Calculated properties

When ThTeF₂ (Pmmn) is calculated with rSCAN, the average volume per atom is 19.4 Å³/atom.
We ran PBEsol on NiCs₄O₄ (C2/m) and found that its average volume per atom is 22.5 Å³/atom.
When AgPt (R3̄m) is calculated with PET-OMat-S (machine-learned potential), the average volume per atom is 16.4 Å³/atom.
We ran LDA on BiCs₃Br₆ (Fm3̄m) and found that its average volume per atom is 44.3 Å³/atom.
We ran PBEsol on Mg2Au3Ag4 (C2/m) (at 5 GPa) and found that its average volume per atom is 16.2 Å³/atom.
We ran SCAN+rVV10 on NaIn3Sb2Te2 (P-4m2) and found that its average volume per atom is 36.1 Å³/atom.
We ran MACE-MPA-0 (machine-learned potential) on Ir₃Ru₃ZrHf₂Sc₃ (Imm2) (-0.75% biaxial strain parallel to (010)) and found that its average volume per atom is 16.9 Å³/atom.
When BiNiNb₂ (P2₁/m) is calculated with SG4, the average volume per atom is 17.8 Å³/atom.
We ran r2SCAN on Ni₅Mn₄ (I4/mmm) (remark: not the ground state; doubtful) and found that its average volume per atom is 12.2 Å³/atom.
Measurements on PdTi (Pm-3m) find a volume of 16.08 Å³/atom (diffraction). We ran SevenNet-l3i5 (machine-learned potential) on B19 PdTi and found that its average volume per atom is 15.8 Å³/atom.
We ran r2SCAN on Ta₄Zr₃C₇ (R3m) (-4.5% biaxial strain parallel to (0001)) and found that its average volume per atom is 11.2 Å³/atom.
When C₈H₅BrN₂O₆ (P1̄) is calculated with r2SCAN+D3(BJ), the average volume per atom is 11.1 Å³/atom.
When AlGa₄Sb₅ (Cm) (-0.75% [0001] uniaxial strain) is calculated with PET-MAD-S 1.6 (machine-learned potential), the average volume per atom is 28.9 Å³/atom.
We ran r2SCAN on V5Ir (Cmmm) (at 4 GPa) and found that its average volume per atom is 13.1 Å³/atom.
When Al₄CuAg (C2/m) is calculated with PET-OMat-S (machine-learned potential), the average volume per atom is 15.9 Å³/atom.
We ran r2SCAN on GaInB₄As₆ (Cm) (-2% [001] uniaxial strain) and found that its average volume per atom is 16.8 Å³/atom.
We ran MACE-MPA-0 (machine-learned potential) on TaLaMg₂O₆ (C2/m) and found that its average volume per atom is 13.9 Å³/atom.
When Na₃TeF (Pm3̄m) (+0.5% biaxial strain parallel to (001)) is calculated with PET-MAD-S 1.6+D3(BJ) (machine-learned potential), the average volume per atom is 19.5 Å³/atom.
When AlAgMg₂S₄ (I4̄) is calculated with PET-MAD-S 1.6 (machine-learned potential), the average volume per atom is 22.0 Å³/atom.
We ran PBEsol on YVSe4 (I41/a) and found that its average volume per atom is 24.2 Å³/atom.
When Ni4Cu5Sn3 (P3m1) is calculated with PBEsol, the average volume per atom is 13.1 Å³/atom.
When CaCdCu4O6 (Pmm2) is calculated with PBEsol, the average volume per atom is 11.9 Å³/atom.
When Na₆PO₅Br (F4̄3m) is calculated with SG4, the average volume per atom is 16.2 Å³/atom.
When Ta2V2HfCr7Mo4 (I-42m) is calculated with SevenNet-l3i5 (machine-learned potential), the average volume per atom is 14.5 Å³/atom.
Experimentally, NbSe2 (P63/mmc) has a volume of 21.44 Å³/atom (diffraction). When 2H-NbSe₂ is calculated with rev-vdW-DF2 (remark: doubtful: a label or description may not fit the structure that was computed), the average volume per atom is 22.1 Å³/atom.
When Nb2CuO6 (Pbcn) is measured, the volume is 11.26 Å³/atom (diffraction). We ran PBEsol on Nb₂CuO₆ (P4₂/mnm) and found that its average volume per atom is 11.3 Å³/atom.
When TiSiC₂ (Pmc2₁) is calculated with PBEsol, the average volume per atom is 11.1 Å³/atom.
When D022 Al₃V is calculated with MACE-MPA-0 (machine-learned potential), the average volume per atom is 14.2 Å³/atom.
We ran r2SCAN on NiCu₃PdSc (R3m) (+1% biaxial strain parallel to (0001)) and found that its average volume per atom is 13.4 Å³/atom.
We ran rev-vdW-DF2 on MoCl₄ (C2/m) and found that its average volume per atom is 22.6 Å³/atom.
When Mg3Cd2Zn3S8 (Cm) (at 12 GPa) is calculated with PET-OMat-S (machine-learned potential), the average volume per atom is 19.6 Å³/atom.
When Cr₅Te₄ (I4/m) is calculated with MACE-MPA-0 (machine-learned potential), the average volume per atom is 20.4 Å³/atom.